Calculated properties

[PET-OMat-S+D3(BJ) (machine-learned potential)] C8H4N2 [P2_1/c], under an applied pressure of 2 GPa: mean atomic volume = 9.9 Å³/atom; vs experiment: C8H4N2 (P21/c) at ambient pressure: volume = 11.77 Å³/atom (293 K, diffraction)
[DFT (LDA)] CuIn2BiSe2 [I-4m2]: mean atomic volume = 28.0 Å³/atom
[r2SCAN+rVV10] TiSnS2Se2 [C2/m]: mean atomic volume = 22.8 Å³/atom
[DFT-HSE06] PdCo2Pt5Ni2 [P2/m], -1% strain applied along the [100] axis: mean atomic volume = 14.1 Å³/atom
[DFT (LDA)] stannite Cu2ZnGeSe4 [I-42m], +2% biaxial strain in the (100) plane: mean atomic volume = 21.2 Å³/atom; vs experiment: unstrained Cu2ZnGeSe4 (I-42m): volume = 21.73 Å³/atom (diffraction)
[DFT-PBEsol] Mo2Co5Rh [Amm2], +3% biaxial strain in the (010) plane: mean atomic volume = 12.1 Å³/atom
[PET-OMAD-S (machine-learned potential)] MgHgSe2 [Pm]: mean atomic volume = 27.4 Å³/atom
[AM05+U] Li2BaCrO4 [I-42m]: mean atomic volume = 13.0 Å³/atom
[PET-OMAD-S (machine-learned potential)] In2Al5P6As [R3m], +0.75% equibiaxial strain in (11-20): mean atomic volume = 22.4 Å³/atom
[DFT-r2SCAN] Mn5Fe2Ni7 [P4/mmm], +1.2% equibiaxial strain in (001): mean atomic volume = 12.4 Å³/atom
[DFT-PBEsol] SrTiH4 [R-3m], under an applied pressure of 2 GPa: mean atomic volume = 10.1 Å³/atom
[r2SCAN+rVV10] VCo3 [P6_3/mmc], -1% equibiaxial strain in (10-10): mean atomic volume = 10.3 Å³/atom; vs experiment: unstrained VCo3 (P6/mmm): volume = 11.21 Å³/atom (diffraction)
[DFT-HSE06] La2Si2O7 [C2/m]: mean atomic volume = 14.7 Å³/atom; vs experiment: La2Si2O7 (P-1): volume = 13.17 Å³/atom (diffraction)
[rev-vdW-DF2] PbSnTe2 [Amm2]: mean atomic volume = 32.8 Å³/atom
[DFT-HSE06] Al2SSe2 [I4_1md], under an applied pressure of 1 GPa: mean atomic volume = 26.5 Å³/atom
[DFT (LDA)] ZrRuSi [Pnma]: mean atomic volume = 15.6 Å³/atom; vs experiment: ZrRuSi (P-62m): volume = 15.78 Å³/atom (diffraction)
[GFN1-xTB (tight binding)] GeSi10C5 [P3m1]: mean atomic volume = 16.0 Å³/atom
[DFT-r2SCAN] Fe5Ge [P-3m1], FM spin arrangement (remark: doubtful): mean atomic volume = 12.1 Å³/atom
[PET-OMat-S (machine-learned potential)] CdPb4Se5 [I4/mmm]: mean atomic volume = 28.9 Å³/atom
[DFT-PBEsol] HfVAg [P4/nmm]: mean atomic volume = 16.8 Å³/atom
[DFT-PBEsol] WSi2 [Pnma], -0.8% equibiaxial strain in (001): mean atomic volume = 13.9 Å³/atom; vs experiment: unstrained WSi2 (I4/mmm): volume = 13.48 Å³/atom (diffraction)
[r2SCAN+rVV10+SOC] CuAuInAlTe4 [I-4], -1.6% equibiaxial strain in (110): mean atomic volume = 29.1 Å³/atom
[TM] Ba2La2O5 [P4/mmm]: mean atomic volume = 20.3 Å³/atom
[DFT-HSE06] RbLiTiF6 [P312]: mean atomic volume = 16.2 Å³/atom